{"formula": "chromium orthoborate", "sg": "R-3c, rhombohedral", "xc": "r²SCAN", "orientationally averaged coefficient of linear thermal expansion αL at 300 K from fully quasiharmonic r²SCAN calculations [10⁻⁶/K]": 4.9, "fraction of the positive contribution to thermal expansion canceled by modes with negative Grüneisen parameters at 300 K (r2SCAN) [%]": 0.00, "r2SCAN lattice thermal conductivity to linear CTE ratio κL/α at 300 K [MW/m]": 10.24, "experimental value": "linear thermal expansion coefficient 6 10⁻⁶/K (powder, 295 to 903 K, high-temperature X-ray diffraction)"}
{"formula": "AgPd4O5", "sg": "P42/m, tetragonal", "xc": "r²SCAN", "remark": "the magnetic order is undecided", "net magnetization [Bohr magnetons per atom]": 0.08}
{"formula": "TiTaB2", "sg": "P21/m, monoclinic", "xc": "r²SCAN", "calculated density [g cm⁻³]": 9.52, "energy relative to the most stable decomposition products [meV/atom]": -12, "cohesion energy [eV/atom]": 7.17, "D(EF) [per eV per atom]": 0.34}
{"formula": "Al2Si4O10(O2)", "sg": "P-1", "xc": "HSE06", "theoretical Eg^dir [eV]": 5.73}
{"formula": "CsRbHgGe", "sg": "Ama2, orthorhombic", "xc": "r2SCAN+rVV10", "ΔEf [eV/atom]": -0.25}
{"formula": "silicon(IV) oxide(20-3) surface", "sg": "C2, monoclinic", "xc": "r²SCAN", "surface formation energy [J m-2]": 1.72, "experimental value": "SiO2 (amorphous): mean surface energy 0.259 J/m² (296 K, surface in air, HF solution calorimetry)"}
{"formula": "BaPbS3", "sg": "Pnma", "xc": "r²SCAN", "incompressibility [GPa]": 49}
{"formula": "Ni3N", "sg": "R-3c", "xc": "GGA-PBEsol", "net magnetization [Bohr magnetons per atom]": 0.00}
{"formula": "ZrNi2BeBC(112) surface", "sg": "I4mm, tetragonal", "case": "spin-unpolarized", "xc": "r²SCAN", "surface formation energy [J m-2]": 1.97}
{"formula": "ordered Hf0.5Zr0.5Cu", "sg": "P4mm, tetragonal", "xc": "r²SCAN", "net magnetization [Bohr magnetons per atom]": 0.00}
{"formula": "ZrF2", "sg": "P63/mmc", "xc": "HSE06+D3", "cell volume per atom [Å^3/atom]": 13.3}
{"formula": "KNaAgAl3Te6", "sg": "C2/c, monoclinic", "case": "temperature: 300", "xc": "Boltzmann equation in PET-MAD, on a structure that the potential relaxed and DFT didn't", "MLIP-BTE average phonon linewidth normalized by frequency at 300 K [%]": 10.46}
{"formula": "YAuS2", "sg": "R-3m, rhombohedral", "xc": "r²SCAN", "ΔEf [eV/atom]": -1.51}
{"formula": "germanium(IV) selenide", "sg": "R-3m, rhombohedral", "xc": "rev-vdW-DF2", "net magnetization [Bohr magnetons per atom]": 0.00}
{"formula": "CaYInTe3", "sg": "P3m1, trigonal", "xc": "r²SCAN", "calculated density [g cm⁻³]": 5.07, "cohesion energy [eV/atom]": 3.95}
{"formula": "LiTaCoIn", "sg": "F-43m, cubic", "xc": "r²SCAN", "theoretical Eg [eV]": 1.08}